Calculated properties

formula & symmetry & case & functional & remark & result & measured \\
\hline
lanthanum niobate (LaNbO$_{4}$) & Cmc2$_{1}$ & - & MACE-MPA-0 (machine-learned potential) & - & atomic volume 14.2 A^3/atom & LaNbO4 (C2/c): volume = 13.85 Å³/atom (diffraction) \\
Cu2SnTe3 & Imm2 & +1% biaxial strain in the (010) plane & LDA & - & atomic volume 28.2 A^3/atom & - \\
barium aluminum tantalate (Ba$_{2}$AlTaO$_{6}$) & Fm$\bar{3}$m & pressurized to 5 GPa & GW (G0W0@PBEsol) & - & calculated minimum direct band gap 5.346 eV & - \\
carbon (C) & R$\bar{3}$m & +2.4% [0001] uniaxial strain & vdW-DF-C09 & doubtful: the k-mesh, or the interpolation on it, may be too coarse; without LO-TO splitting & highest-frequency Γ mode without LO–TO splitting 1608 cm⁻¹ & unstrained C (diamond, Fd-3m): highest zone-centre phonon = 1332.3 cm⁻¹ (Raman) \\
lead(II,IV) oxide (Pb$_{3}$O$_{4}$) & Pbam & (100)-plane biaxial strain: -1.5% & r²SCAN & - & atomic volume 16.7 A^3/atom & unstrained Pb3O4 (P42/mbc): volume = 18.20 Å³/atom (293 K, diffraction) \\
V3N2 & R-3c & on the lattice of Nb3N2 & PBEsol+DMFT & - & calculated E$_{g}$ 0.00 eV & - \\
SrCaCuGa & R3m & - & GGA-PBEsol & without LO-TO splitting & highest-frequency Γ mode without LO–TO splitting 197 cm⁻¹ & - \\
La$_{8}$Se$_{11}$S & Pm & - & HSE & - & crystal density 5.997 g/cc; avg. NN distance r$_{NN}$ 2.997 Å; unit cell dimension a 7.903 Å; cell length b 4.277 Å; cell parameter along the c axis 16.48 Å; lattice parameter β (conventional cell) 90.00 ° & - \\